First-principles data

We ran r2SCAN on the (0001) surface of CsLa3P2Se2 (R-3m) and found that its surface energy is 0.39 J/m^2.
We ran r2SCAN on the (001) surface of Ca2Ta2C3 (C2/m) and found that its surface energy is 0.93 J/m^2.
We ran HSEsol on MgHgSc$_{2}$S$_{4}$Cl$_{2}$ (C2/m, no. 12) and found that its net spin moment is 0.00 μB per atom.
When a neutral Se vacancy in Ba3Ge4Se (I4/mcm) is calculated with r²SCAN+rVV10, the total magnetic moment difference (cell with one vacancy minus perfect cell) is 0.96 Bohr magnetons.
We ran r²SCAN+U on the yttrium copper oxide YCuO$_{2}$ (P2$_{1}$/m, no. 11) and found that its mean specific surface energy of the Wulff polyhedron is 0.69 J/m^2, its percentage area of the main crystallographic form in the equilibrium habit is 56 %, its ECS flatness is 2.36, its crystal elongation from the Wulff construction is 1.47, its Wulff crystal sphericity is 0.75 and its ΔE$_{f}$ (5 nm particle) is -2.514 eV per atom.
We ran the study of adsorption in the RPA (on RPBE's orbitals and structures) on the (001) surface of Mg2Ir2Al (I4/mmm) (sites: 2) and found that its RPA energy of atop CO relative to its most stable non-atop site is -0.14 eV.
When the As$_{15}$Te$_{2}$S$_{16}$Br$_{15}$ (102) surface (P1, no. 1) is calculated with r²SCAN+rVV10 (remark: may be polar), the surface energy is 0.21 J/m^2.
When intermetallic Rh$_{2}$TiIn (C2/m, no. 12) is calculated with r2SCAN, the net spin moment is 0.00 μB per atom.
When the magnesium tin telluride Mg$_{16}$SnTe$_{18}$ (P3, no. 143) is calculated with r²SCAN+rVV10, the mean atomic volume is 33.9 Å^3/atom.
In experiments on BAs (zinc blende, F-43m), the smallest direct gap is 4.12 eV (300 K, spectroscopic ellipsometry). In experiments on BAs (zincblende, F-43m), the band gap is 1.83 eV (single crystal, UV-Vis transmission). When BAs (P6$_{3}$mc, no. 186) is calculated with HSE06, the theoretical direct band gap is 3.24 eV and the theoretical band gap with SOC is 1.84 eV.
We ran r2SCAN on Co7Si18 (R-3m) and found that its mass per unit volume is 4.51 g/cm3, its formation energy with respect to competing phases is 37 meV atom⁻¹, its cohesive energy (E$_{coh}$) is 4.98 eV per atom and its total density of states (TDOS) at E$_{F}$ is 0.25 per eV per atom.
When the (10-11) surface of Ti2CoAl3 (R-3m) is calculated with r2SCAN, the surface energy is 1.78 J/m^2.
When Ti$_{4}$C$_{3}$As (P6$_{3}$/mmc, no. 194) is calculated with r2SCAN, the formation energy with respect to competing phases is 2 meV atom⁻¹ and the total density of states (TDOS) at E$_{F}$ is 0.46 per eV per atom.
When intermetallic Ba$_{4}$RuZn (F-43m, no. 216) (no spin) is calculated with r2SCAN, the mean atomic volume is 36.4 Å^3/atom.
When the (01-11) surface plane of calcium beryllium arsenide CaBe$_{2}$As$_{2}$ (P-3m1, no. 164) is calculated with r²SCAN+rVV10, the surface energy is 0.61 J/m^2.
We ran r²SCAN+rVV10 on SrSn3Sb4 (Pnma) and found that its mean atomic volume is 32.1 Å^3/atom.
We ran r2SCAN on the intermetallic Sc$_{3}$WRe$_{5}$ (10-13) surface (P6$_{3}$/mcm, no. 193) and found that its surface energy is 2.93 J/m^2.
Experiment gives Na3AlTe3 (P21/c) a volume of 31.50 Å³/atom (diffraction). We ran r²SCAN+rVV10 on the sodium aluminum telluride Na$_{3}$AlTe$_{3}$ (Cmce, no. 64) and found that its mean atomic volume is 32.7 Å^3/atom.
When intermetallic ScVGa$_{4}$ (I-4m2, no. 119) is calculated with r2SCAN, the net spin moment is 0.00 μB per atom.
When the strontium samarium silicide SrSm$_{3}$Si$_{4}$ (Cmcm, no. 63) is calculated with r2SCAN (remark: 4f moments left out), the largest atomic magnetic moment is 0.10 Bohr magnetons, the saturation magnetization is 0.00 T and the abs(P(E$_{F}$)) is 0.00 %.
We ran r2SCAN on the copper gold silicide Cu$_{56}$Au$_{12}$Si$_{9}$ (R-3, no. 148) and found that its mean atomic volume is 12.6 Å^3/atom.
We ran r²SCAN+rVV10 on neutral v$_{Te}$ in Sr$_{16}$Ge$_{3}$As$_{2}$Te$_{7}$ (P1, no. 1) (Te-rich) and found that its energy of formation is 4.43 eV.
When the magnesium gallium bromide MgGaBr$_{3}$ (Pnma, no. 62) is calculated with HSE06, the theoretical band gap E$_{g}$ is 3.51 eV.
When the cesium gold tin telluride CsAuSn$_{15}$Te$_{15}$ (P1, no. 1) is calculated with r²SCAN+rVV10, the shear elastic modulus is 17 GPa and the Young's modulus (Y) is 44 GPa.